Simulation summary

crystal, space group, system, theory, remark, result, expt.
NiTi, #11, "+2% uniaxial strain along [100], other dimensions held", GGA-PBEsol, -, lowest zone-centre optic mode frequency (negative when imaginary) 152.4 cm^-1, -
EuGe2-type barium disilicide, -, at 1 GPa, GGA-PBEsol, -, B_0 62 GPa, "BaSi2 (Pnma): bulk modulus 27.94 GPa (powder, high-pressure X-ray diffraction)"
Pt10InSn, C2/m, -, PET-MAD-S 1.6 (machine-learned potential), -, transverse sound velocity v_t of the polycrystalline aggregate 1.511 km/s; Debye temperature (elastic) 202.1 K, -
SrZrAs2O8, #12, -, r²SCAN, doubtful: two programs disagree under PBEsol, mean As–neighbor distance (4 nearest neighbors) 1.686 angstrom, -
double perovskite LiBa2ReO6, Fm-3m, -, GGA-PBEsol, -, volume 13.1 Å³ per atom, -
V2TaNbC4, #10, -, PET-OMat-S (machine-learned potential), -, lowest zone-centre optic mode frequency (negative when imaginary) 70.84 cm^-1, -
SrMgPO4F, C2/c, -, SevenNet-0+D3(BJ) (machine-learned potential), -, volume 12.3 Å³ per atom, -
MnSn4, #229, -, r²SCAN, -, lowest zone-centre optic mode frequency (negative when imaginary) 15.91 cm^-1, -